First-principles data

Task: estimate the r²SCAN result for GaAlNP [P3m1].
Answer: K0 119 GPa

Task: estimate the MACE-MPA-0 (machine-learned potential) result for Zr₂V₃Ni [R3̄m].
Answer: volume per atom 16.1 Å3/atom

Q: What does EAM (force field) give for FeCoPtNi₅ [P4/mmm] (+2.4% uniaxial strain along [110], other dimensions held)?
A: The strain energy is 5.519 meV/atom and the uniaxial stress (+ tensile, − compressive) is 6.243 GPa.

Task: estimate the r²SCAN result for TiSn2SiO8 [C2/m].
Answer: calculated bandgap 2.10 eV

Q: What does revPBE give for AlB2-type MgB2 [P6/mmm]?
A: The lowest optical-branch frequency at the BZ center (negative for an imaginary mode) is 329.4 cm-1.

Experimentally, Ta2O5 (Amm2) has a band gap of 4.0 eV (powder, diffuse reflectance).
Q: What does HSE06@PBE give for Ta₂O₅ [Cmmm]?
A: The calculated smallest direct gap is 4.580 eV.

Task: estimate the GGA-PBE result for Fe8Co7Ni [P4/mmm].
Answer: volume per atom 11.5 Å3/atom

Task: estimate the LDA result for ordered W₀.₅Mo₀.₅B₂ [R3̄m] (+0.75% biaxial strain in the (10-10) plane).
Answer: density of states within about 0.4 eV of the Fermi energy 0.288 states/eV per atom

Task: estimate the revPBE+D3(BJ) result for CuO₄I [I4̄2m].
Answer: volume per atom 14.4 Å3/atom

Task: estimate the r²SCAN result for ordered PbS₀.₅Te₀.₅ [P4/nmm] (at 4.5 GPa).
Answer: volumetric change -7.683 %

Task: estimate the r²SCAN result for Ba₈As₄OH₂ [I4/mmm].
Answer: volume per atom 31.0 Å3/atom

Task: estimate the GGA-PBE result for ordered Hf₀.₅Zr₀.₅GeO₄ [I4̄].
Answer: calculated smallest direct gap 3.958 eV

Q: What does GGA-PBEsol give for PbCdTe₂ [R3̄m]?
A: The E_form is -0.31 eV per atom.

Q: What does PET-OMat-S (machine-learned potential) give for ordered Mg₀.₄Cd₀.₆S₀.₈Te₀.₂ [I4̄m2]?
A: The K0 is 49 GPa.

In the lab, unstrained NbO (Pm-3m) shows a density of 7.26 g/cm³ (293 K).
Q: What does GGA-PBEsol give for NbO [Pm-3m] (+1% biaxial strain in the (001) plane)?
A: The D_calc is 7.250 g/cm^3, the nearest-neighbor distance averaged over all atoms is 2.097 Å, the d_min(Nb–first shell) is 2.088 Å, the longest Nb–neighbour distance in the first coordination sphere is 2.117 Å and the (001) out-of-plane strain is -0.365 %.

Q: What does MACE-MPA-0 (machine-learned potential) give for Ga₄SnO₈ [C2/m] (+1.5% biaxial strain in the (100) plane)?
A: The volume per atom is 12.2 Å3/atom.

Task: estimate the PET-OMat-S (machine-learned potential) result for Zn₂NiO₃ [P3̄m1] (on the lattice of Mn2NiO3).
Answer: K0 115 GPa

Task: estimate the r²SCAN result for PbSi3C2Ge2 [Cmm2] (-1% uniaxial strain along [001]).
Answer: longest Pb–neighbour distance in the first coordination sphere 2.680 Å and average Poisson strain 0.271 %

Q: What does GGA-PBE give for Mn₆SnBi [P6̄m2] (-2% biaxial strain in the (11-20) plane)?
A: The (112̄0) out-of-plane strain is 1.753 %.

Task: estimate the GGA-PBE result for ordered Hf₀.₇₅Zr₀.₂₅O₂ [P1̄].
Answer: configurational energy (Pmm2 ordering taken as zero) -0.103 meV/atom

Task: estimate the LDA result for MgPbO2 [P4mm].
Answer: volume per atom 16.8 Å3/atom

Task: estimate the GGA-PBEsol result for Pb₂TiSnO₆ [Pmm2] (-0.75% biaxial strain in the (001) plane).
Answer: directionally averaged hole effective mass (harmonic mean) 0.542 m0, strain energy 1.135 meV/atom and avg. in-plane stress (+ = tension) -1.686 GPa

Q: What does rev-vdW-DF2 give for CdSiSe₂ [P6̄m2] (-2% uniaxial strain along [0001])?
A: The a is 4.426 Å, the unit-cell parameter c is 12.31 Å, the D_calc is 4.743 g/cm^3, the nearest-neighbor distance averaged over all atoms is 2.520 Å, the d_min(Cd–first shell) is 2.707 Å and the longest Cd–neighbour distance in the first coordination sphere is 2.756 Å.

Task: estimate the GGA-PBE result for ordered FeSe₀.₂₅Te₀.₇₅ [P3m1] (on the lattice of Mn4SeTe3).
Answer: net spin moment 0.00 μB/atom